Computed values

[PBE] SrCdO2 [R-3m]: mean atomic volume = 16 A^3/atom
[MACE-MPA-0 (machine-learned potential)] InCoO3 [P63/mmc]: mean atomic volume = 12 A^3/atom
[PET-OMat-S (machine-learned potential)] GeSi2N4 [Pm, monoclinic], (100)-plane biaxial strain: -2%: mean atomic volume = 11 A^3/atom
[rigid-ion Morse (force field)] ordered BaZr0.5Ti0.5O3 [Fm-3m, cubic], ε_[001] = +0.5%, uniaxial: mean atomic volume = 14 A^3/atom
[SCAN] rock-salt SnSe: mean atomic volume = 27 A^3/atom [experiment: volume = 27.27 Å³/atom (diffraction)]
[PBE] Cs2FeCdC6N6 [Fm-3m, cubic]: mean atomic volume = 20 A^3/atom
[PBE] ordered In0.5GaAl0.5O3 [Cm, monoclinic], pressurized to 3 GPa: mean atomic volume = 11 A^3/atom
[PBEsol] CsPbBr2I [Amm2, orthorhombic], ε_[100] = +3%, uniaxial: mean atomic volume = 45 A^3/atom
[rev-vdW-DF2] BiGaSe2Te [P3m1, trigonal]: mean atomic volume = 27 A^3/atom
[r2SCAN] ordered YSc0.5Al0.5N2 [P2/m, monoclinic], pressurized to 2 GPa: mean atomic volume = 12 A^3/atom
[MACE-MPA-0 (machine-learned potential)] ordered Ta0.5Nb0.5P [Imm2, orthorhombic], ε_[010] = +0.5%, uniaxial: mean atomic volume = 16 A^3/atom
[rVV10] SbNiSe3 [C2/m, monoclinic], pressurized to 4.5 GPa: mean atomic volume = 22 A^3/atom
[MACE-MPA-0+D3(BJ) (machine-learned potential)] HfSSe [P3m1, trigonal], (0001)-plane biaxial strain: -2.4%: mean atomic volume = 22 A^3/atom
[PBE+D3(BJ)] LiInI4 [P-3m1, trigonal]: mean atomic volume = 32 A^3/atom [experiment: LiInI4 (P21/c): volume = 40.04 Å³/atom (diffraction)]
[PW91] Si: mean atomic volume = 20 A^3/atom [experiment: volume = 20.02 Å³/atom (diffraction)]
[PBEsol] WP [P-6m2, hexagonal]: mean atomic volume = 14 A^3/atom [experiment: WP (Pnma): volume = 14.39 Å³/atom (diffraction)]
[WC] zinc-blende GeC: mean atomic volume = 12 A^3/atom
[PBE] Al2PAs [P3m1]: mean atomic volume = 22 A^3/atom
[GFN1-xTB (tight binding)] Ge2SiC [P-4m2, tetragonal], (100)-plane biaxial strain: +2%: mean atomic volume = 18 A^3/atom
[PBEsol] Nb2N2O [I4/mmm, tetragonal], pressurized to 4.5 GPa: mean atomic volume = 15 A^3/atom
[PET-OMAD-S (machine-learned potential)] WGeSi [C2/m, monoclinic], (010)-plane biaxial strain: -1.2%: mean atomic volume = 14 A^3/atom
[CHGNet 0.3.0 (machine-learned potential)] Na2CoFeF6 [C2/m, monoclinic]: mean atomic volume = 12 A^3/atom
[PBEsol] ordered W0.5Mo0.5Ni [Pmm2, orthorhombic], (100)-plane biaxial strain: -0.8%: mean atomic volume = 13 A^3/atom
[BLYP] Ni2AuGe [Fm-3m, cubic]: mean atomic volume = 15 A^3/atom
[PBEsol] ordered HfSi0.5Ge0.5O4 [P2/m, monoclinic]: mean atomic volume = 11 A^3/atom
[rev-vdW-DF2] CoBN2 [P-3m1, trigonal], pressurized to 8 GPa: mean atomic volume = 9 A^3/atom
[PBE] cubic perovskite CaHfO3 [Pm-3m], at 6 GPa: mean atomic volume = 14 A^3/atom
[PBEsol] ferruccite (NaBF4) [Cmcm, orthorhombic]: mean atomic volume = 12 A^3/atom [experiment: volume = 12.11 Å³/atom (diffraction)]
[PET-OMat-S (machine-learned potential)] AgCuCoSn [Pmm2]: mean atomic volume = 15 A^3/atom
[MACE-MPA-0 (machine-learned potential)] YAuO2 [P63/mmc], +3% biaxial strain in the (0001) plane: mean atomic volume = 18 A^3/atom
[PBE+D3] 2H-SnS2 [P-3m1, trigonal], (0001)-plane biaxial strain: -1.6%: mean atomic volume = 23 A^3/atom
[MACE-MPA-0 (machine-learned potential)] Al3O4 [Imma, orthorhombic], pressurized to 6 GPa (remark: doubtful: it relaxed to a cell whose proportions differ from the given one's by over 8%): mean atomic volume = 9 A^3/atom